In the lab, InS (Pnnm) shows a volume of 23.29 Å³/atom (diffraction). GGA-PBE gives InS (space group Pnnm) a volume of 26.1 Å3/atom.

GGA-PBEsol predicts that SnSi2O6 (space group C2) (-1.6% biaxial strain in the (001) plane) has a theoretical minimum direct band gap of 3.511 eV.

PET-OMat-S (machine-learned potential) gives Y4PdGe8 (space group Pmm2) (at 5 gigapascals) a volume of 19.8 Å3/atom.

GGA-PBEsol gives CoNi2Si6 (space group Immm) (at 10 gigapascals) a theoretical energy band gap of 0.00 eV.

MACE-MPA-0 (machine-learned potential) predicts that Na2AgAl3O6 (space group C2/c) has a volume of 10.3 Å3/atom.

SevenNet-0 (machine-learned potential) gives NbTaW2 (space group P4/mmm) an elastic stiffness c44 of 46.35 GPa, a Poisson's ratio (Hill) of 0.416, a longitudinal acoustic velocity (polycrystalline average) of 4.466 km/s, a S-wave velocity of the polycrystalline material of 1.689 km/s and a Debye temperature ΘD from the average sound velocity of 221.6 K.

PET-MAD-S 1.6 (machine-learned potential) gives K2ZrWO6 (space group P4/mmm) (-2.4% biaxial strain parallel to (100)) an E_strain of 18.63 meV per atom and an average of the two in-plane principal stresses (tension taken as positive) of -9.898 GPa.

CHGNet 0.3.0 (machine-learned potential) predicts that BaCoSO (space group Cmcm) (uniaxial [010] strain of +1.5%) has an E_strain of 0.334 meV per atom and a σ (uniaxial, tension positive) of 0.345 GPa.